DFT results

Formula, Space group, Case, Theory, Remark, Result, measured
GeSi3, No. 156, (10-10) plane strained biaxially by -1%, GFN1-xTB (tight binding), -, total energy per atom referenced to zero strain 2.366 meV atom⁻¹; direction-averaged in-plane stress σip (positive for tension) -1.692 GPa, -
ZnRe, No. 221, -, rSCAN, -, electronic density of states near the Fermi level (within about 0.2 eV) 0.835 states/eV per atom; mean magnitude of the group velocity on the Fermi surface 5.815 10⁵ m/s, -
Hf3CN2, No. 164, (0001) plane strained biaxially by +1.6%, DFT-PBE, -, lattice strain Δd/d0 of the (0001) planes -1.005 %, -
ScN, No. 216, in the unit cell of InN, DFT-PBEsol, -, G_VRH 47.78 GPa; E_VRH 123.0 GPa; stiffness matrix element C11 135.8 GPa; stiffness matrix element C12 76.50 GPa; stiffness matrix element C44 65.78 GPa, -
LaMn3B4O12, R32, -, PBE+U, -, magnetic moment 0.60 μ_B/atom, -
Pb2CGe, No. 8, (100) plane strained biaxially by -3%, DFT-PBEsol, -, direction-averaged in-plane stress σip (positive for tension) -2.813 GPa, -
Ga2ZnRuSc4, No. 166, "ε_[0001] = -1.5%, uniaxial", DFT-PBEsol, -, unit-cell edge length a 4.637 Å; cell length c 22.26 Å; theoretical density 5.837 g/cm3; average nearest-neighbor distance 2.755 Å; d_min(Sc–first shell) 2.716 Å; longest Sc–neighbour distance in the first coordination sphere 3.243 Å, -
CuAl2, No. 164, "ε_[1-100] = +0.5%, uniaxial", revPBE, -, V/N 15.0 Å^3/atom, unstrained CuAl2 (I4/mcm): volume 14.96 Å³/atom (diffraction)
Cd6S2SeTe3, No. 8, (001) plane strained biaxially by +2%, Stillinger-Weber (force field), -, total energy per atom referenced to zero strain 6.402 meV atom⁻¹; direction-averaged in-plane stress σip (positive for tension) 1.702 GPa, -
TiHf2NbO8, Pmmm, -, DFT-PBEsol, -, unit-cell edge length a 3.111 Å; b 6.712 Å; cell length c 6.743 Å; theoretical density 7.380 g/cm3; average nearest-neighbor distance 2.022 Å; d_min(Hf–first shell) 2.036 Å, -
wurtzite MgSe, P63mc, -, DFT-PBE, -, unit-cell edge length a 4.257 Å; cell length c 6.863 Å; theoretical density 3.184 g/cm3; average nearest-neighbor distance 2.595 Å, "a = 4.145, c = 6.723 Å (hexagonal); MgSe (rock salt, Fm-3m): density 4.21 g/cm³"
CoMoB, No. 62, (010) plane strained biaxially by -1%, DFT-PBE, -, calculated band gap 0.00 eV, -
Ni8GeSi7, No. 146, -, MACE-MPA-0 (machine-learned potential), -, bulk modulus 182 GPa, -
V2CrRb3O8, No. 164, -, PBE+U, -, formation enthalpy -2.36 eV per atom, -
ReSSe, No. 186, P = 3 GPa, DFT (LDA), -, electronic density of states near the Fermi level (within about 0.2 eV) 0.714 states/eV per atom, -
Sn3Ge3N8, R-3m, +0.75% biaxial strain in the (0001) plane, DFT-PBEsol, doubtful, hole effective mass (harmonic mean over directions) 1.123 m₀, -
Ga2InScO6, No. 146, (0001) plane strained biaxially by +1.5%, DFT-PBE, -, hole effective mass (harmonic mean over directions) 2.012 m₀, -
Re3B, Cmcm, +3% uniaxial strain along [010], PET-OMat-S (machine-learned potential), -, V/N 12.7 Å^3/atom, unstrained Re3B (Cmcm): volume 12.21 Å³/atom (diffraction)
Sn4ZnCdO10, No. 38, (010) plane strained biaxially by +1%, DFT (r2SCAN), -, calculated minimum direct band gap 1.491 eV, -
TaSTe, F-43m, -, MACE-MPA-0 (machine-learned potential), -, V/N 25.2 Å^3/atom, -
GaSc2YN4, No. 166, -, DFT (r2SCAN), -, stiffness matrix element C13 95.86 GPa; stiffness matrix element C33 413.5 GPa; stiffness matrix element C44 101.3 GPa; polycrystalline Poisson's ratio ν (Hill average) 0.278; longitudinal wave speed cL in a polycrystal 7.930 km s⁻¹; transverse acoustic velocity vT in polycrystalline form 4.398 km s⁻¹, -
cubic perovskite SnCsBr3, -, (110) plane strained biaxially by -1%, DFT (LDA), doubtful: the gap is so narrow that the bands may be crossed or inverted, calculated minimum direct band gap 0.127 eV, -
antiperovskite AlMn3C, No. 221, in the unit cell of Mn3GaC, DFT-PBE, -, electronic density of states near the Fermi level (within about 0.2 eV) 0.778 states/eV per atom; electron spin polarization in an energy window around EF -42.27 %; largest single-site spin moment (m_max) 1.365 μB; direction-averaged Drude plasma frequency 3.366 eV; orientation-averaged ρλ product 11.58 10⁻¹⁶ Ω m², "unstrained AlMn3C (perovskite type, Pm-3m): ordered moment 1.25 μB (for Mn)"
AlGa2BN4, No. 156, P = 4 GPa, HSE06@PBE, -, calculated band gap 4.55 eV, -
Sn3Ge2, No. 127, "ε_[110] = +1%, uniaxial", DFT-PBE, -, electronic density of states near the Fermi level (within about 0.2 eV) 0.494 states/eV per atom, -
ZrAgS2, No. 160, -, DFT (LDA), -, V/N 18.1 Å^3/atom, -
Ti2SeS, No. 44, -, GFN1-xTB (tight binding), -, electronic density of states near the Fermi level (within about 0.2 eV) 2.759 states/eV per atom; mean magnitude of the group velocity on the Fermi surface 0.513 10⁵ m/s, -
Ti2CaBaO6, No. 123, -, DFT-PBE, -, formation enthalpy -3.07 eV per atom, -
Sb2S3, No. 12, -, PBE+D3(BJ), -, theoretical density 4.733 g/cm3; average nearest-neighbor distance 2.514 Å; unit-cell edge length a 14.01 Å; b 3.796 Å; cell length c 9.006 Å; lattice parameter β (conventional cell) 95.67 degrees, "Sb2S3 (stibnite, Pnma): density 4.63 g/cm³ (calculated from X-ray cell)"
Mg4MnS5, No. 156, -, SevenNet-l3i5 (machine-learned potential), without LO-TO splitting, top zone-centre optical mode 383 1/cm, -
Zn4MnS5, No. 156, (11-20) plane strained biaxially by -0.8%, DFT-PBE, -, unit-cell edge length a 3.854 Å; cell length c 31.52 Å; theoretical density 3.876 g/cm3; average nearest-neighbor distance 2.357 Å; d_min(Mn–first shell) 2.397 Å; longest Mn–neighbour distance in the first coordination sphere 2.400 Å, -
spinel CdCr2S4, Fd-3m, +2.25% biaxial strain in the (001) plane, DFT-PBE, -, softest optical mode frequency at q = 0 (negative if unstable) 85.66 1/cm, -